First-principles data

[DFT-r2SCAN] 1T-LiTiS2: density of states within about 0.2 eV of the Fermi level = 0.535 states/eV per atom, mean Fermi velocity = 3.578 10⁵ m/s
[DFT-PBE] rock-salt TaC: density of states within about 0.2 eV of the Fermi level = 0.321 states/eV per atom, mean Fermi velocity = 9.479 10⁵ m/s
[DFT-PBEsol] cubic TiNbMoRu [No. 216]: density of states within about 0.2 eV of the Fermi level = 0.752 states/eV per atom, mean Fermi velocity = 4.041 10⁵ m/s, shear modulus (Hill average) = 98.05 GPa, Young's modulus (Hill average) = 257.4 GPa, elastic constant C11 = 409.9 GPa, elastic constant C12 = 138.7 GPa
[DFT-PBEsol] tetragonal Zr2Ni [No. 140], at p = 6 GPa: density of states within about 0.2 eV of the Fermi level = 0.972 states/eV per atom, Drude plasma energy (mean over directions) = 3.700 eV, Drude plasma energy (in the basal plane) = 3.811 eV, Drude plasma energy (along c) = 3.467 eV, resistivity times mean free path, ρλ (mean over directions) = 10.83 10⁻¹⁶ Ω m², resistivity times mean free path, ρλ (in the basal plane) = 10.28 10⁻¹⁶ Ω m²
[optB88-vdW] rhombohedral TiMoC [No. 160]: density of states within about 0.2 eV of the Fermi level = 0.765 states/eV per atom, mean Fermi velocity = 2.628 10⁵ m/s
[DFT (LDA)] Ta2MoN3 [P-6m2], on the lattice of W2MoN3: density of states within about 0.2 eV of the Fermi level = 0.344 states/eV per atom
[DFT-PBEsol] hexagonal Be [No. 194], -2.4% axial strain in the [0001] direction: density of states within about 0.2 eV of the Fermi level = 0.065 states/eV per atom, Drude plasma energy (mean over directions) = 6.057 eV, Drude plasma energy (in the basal plane) = 6.471 eV, Drude plasma energy (along c) = 5.130 eV, resistivity times mean free path, ρλ (mean over directions) = 17.03 10⁻¹⁶ Ω m², resistivity times mean free path, ρλ (in the basal plane) = 15.32 10⁻¹⁶ Ω m²
[BLYP] cubic BaZn [No. 221]: density of states within about 0.2 eV of the Fermi level = 0.669 states/eV per atom, mean Fermi velocity = 6.797 10⁵ m/s, Drude plasma energy (mean over directions) = 5.074 eV, resistivity times mean free path, ρλ (mean over directions) = 13.74 10⁻¹⁶ Ω m²
[DFT-r2SCAN] cubic TaMo [No. 221]: density of states within about 0.2 eV of the Fermi level = 0.615 states/eV per atom, mean Fermi velocity = 7.631 10⁵ m/s, Drude plasma energy (mean over directions) = 8.019 eV, resistivity times mean free path, ρλ (mean over directions) = 6.955 10⁻¹⁶ Ω m²
[DFT-PBEsol] trigonal RhAg [No. 156]: density of states within about 0.2 eV of the Fermi level = 1.064 states/eV per atom, mean Fermi velocity = 3.387 10⁵ m/s, Drude plasma energy (mean over directions) = 5.549 eV, Drude plasma energy (in the basal plane) = 6.016 eV, Drude plasma energy (along c) = 4.470 eV, resistivity times mean free path, ρλ (mean over directions) = 8.159 10⁻¹⁶ Ω m²
[DFT-PBE] hexagonal TaWCo6 [No. 187]: density of states within about 0.2 eV of the Fermi level = 1.012 states/eV per atom
[DFT-PBEsol] cubic TiSi [No. 225]: density of states within about 0.2 eV of the Fermi level = 0.300 states/eV per atom, mean Fermi velocity = 3.494 10⁵ m/s
[DFT-PBEsol] trigonal MoW2 [No. 164]: density of states within about 0.2 eV of the Fermi level = 0.502 states/eV per atom, mean Fermi velocity = 7.803 10⁵ m/s, Drude plasma energy (mean over directions) = 7.928 eV, Drude plasma energy (in the basal plane) = 7.904 eV, Drude plasma energy (along c) = 7.976 eV, resistivity times mean free path, ρλ (mean over directions) = 7.382 10⁻¹⁶ Ω m²
[DFT-PBE] rutile IrO2, +1.2% isotropic strain within the (001) plane: density of states within about 0.2 eV of the Fermi level = 0.494 states/eV per atom
[PW91] body-centered cubic Mo, +3% shear deformation between [110] and [001]: density of states within about 0.2 eV of the Fermi level = 0.620 states/eV per atom, mean Fermi velocity = 8.111 10⁵ m/s, Drude plasma energy (mean over directions) = 8.936 eV, resistivity times mean free path, ρλ (mean over directions) = 5.734 10⁻¹⁶ Ω m²; vs experiment: Mo (Im-3m): product of resistivity and mean free path 7.7 10⁻¹⁶ Ω m² (film, 295 K, by Fuchs' model, Fuchs-Sondheimer fit of resistivity against thickness); unstrained Mo (Im-3m): plasma energy 5.78 eV (from infrared Drude fit, optical)
[SCAN] ThCr2Si2-type BaRh2As2 [I4/mmm]: density of states within about 0.2 eV of the Fermi level = 0.617 states/eV per atom
[optB86b-vdW] CsCl-type PdCa: density of states within about 0.2 eV of the Fermi level = 0.378 states/eV per atom, mean Fermi velocity = 6.369 10⁵ m/s, shear modulus (Hill average) = 22.31 GPa, Young's modulus (Hill average) = 59.75 GPa, elastic constant C11 = 80.99 GPa, elastic constant C12 = 52.29 GPa
[r²SCAN+SOC] MoTaC2 [R3m]: density of states within about 0.2 eV of the Fermi level = 0.603 states/eV per atom, mean Fermi velocity = 3.817 10⁵ m/s
[DFT-PBE] α-Sn [Fd-3m], +1% biaxial strain in the (001) plane, other dimensions held: density of states within about 0.2 eV of the Fermi level = 0.068 states/eV per atom, energy relative to the unstrained cell = 1.906 meV/atom, mean in-plane stress, positive in tension = 0.795 GPa
[DFT-PBEsol] hexagonal LiMg [No. 187]: density of states within about 0.2 eV of the Fermi level = 0.486 states/eV per atom, shear modulus (Hill average) = 9.20 GPa, Young's modulus (Hill average) = 24.66 GPa, elastic constant C11 = 41.82 GPa, elastic constant C12 = 32.55 GPa, elastic constant C13 = 6.74 GPa
[AM05] B2 IrAl [Pm-3m], at 4 GPa (remark: doubtful): density of states within about 0.2 eV of the Fermi level = 0.219 states/eV per atom, mean Fermi velocity = 4.075 10⁵ m/s
[DFT-PBEsol] beta1-Cu3Al, +1.6% isotropic strain within the (001) plane: density of states within about 0.2 eV of the Fermi level = 0.265 states/eV per atom, mean Fermi velocity = 11.79 10⁵ m/s, Drude plasma energy (mean over directions) = 9.113 eV, Drude plasma energy (in the basal plane) = 9.139 eV, Drude plasma energy (along c) = 9.061 eV, resistivity times mean free path, ρλ (mean over directions) = 7.117 10⁻¹⁶ Ω m²
[DFT-PBE] Nb2SnC MAX phase [No. 194]: density of states within about 0.2 eV of the Fermi level = 0.438 states/eV per atom
[DFT-r2SCAN] rock-salt NbC [Fm-3m], +0.75% uniaxial strain along [001]: density of states within about 0.2 eV of the Fermi level = 0.356 states/eV per atom, mean Fermi velocity = 8.395 10⁵ m/s, Drude plasma energy (mean over directions) = 7.632 eV, Drude plasma energy (in the basal plane) = 7.652 eV, Drude plasma energy (along c) = 7.591 eV, resistivity times mean free path, ρλ (mean over directions) = 7.182 10⁻¹⁶ Ω m²
[DFT-PBE] VWSi4 [Cmmm], on the lattice of TaWSi4: density of states within about 0.2 eV of the Fermi level = 0.343 states/eV per atom
[r²SCAN+SOC] hexagonal TaSiC2 [No. 187]: density of states within about 0.2 eV of the Fermi level = 0.385 states/eV per atom
[DFT-PBE] rutile-type OsO2: density of states within about 0.2 eV of the Fermi level = 0.500 states/eV per atom
[r²SCAN+D3(BJ)] tetragonal Ge2SiC [No. 115], -3% axial strain in the [001] direction: density of states within about 0.2 eV of the Fermi level = 0.037 states/eV per atom
[DFT (LDA)] tetragonal Zr2Ga [No. 140]: density of states within about 0.2 eV of the Fermi level = 0.872 states/eV per atom
[DFT-r2SCAN] hexagonal NbTa2CN2 [No. 187]: density of states within about 0.2 eV of the Fermi level = 0.390 states/eV per atom, shear modulus (Hill average) = 216.8 GPa, Young's modulus (Hill average) = 533.0 GPa, elastic constant C11 = 608.1 GPa, elastic constant C12 = 201.4 GPa, elastic constant C13 = 127.9 GPa
[DFT-PBEsol] CaF2-type CoSi2, -1% axial strain in the [110] direction: density of states within about 0.2 eV of the Fermi level = 0.338 states/eV per atom, mean Fermi velocity = 7.518 10⁵ m/s, Drude plasma energy (mean over directions) = 6.505 eV, resistivity times mean free path, ρλ (mean over directions) = 9.112 10⁻¹⁶ Ω m², energy relative to the unstrained cell = 0.816 meV/atom, uniaxial stress, positive in tension = -2.024 GPa; vs experiment: unstrained CoSi2 (Fm-3m): plasma energy 5.8 eV (optical)
[DFT-PBE] tetragonal RuWN [No. 129]: density of states within about 0.2 eV of the Fermi level = 0.707 states/eV per atom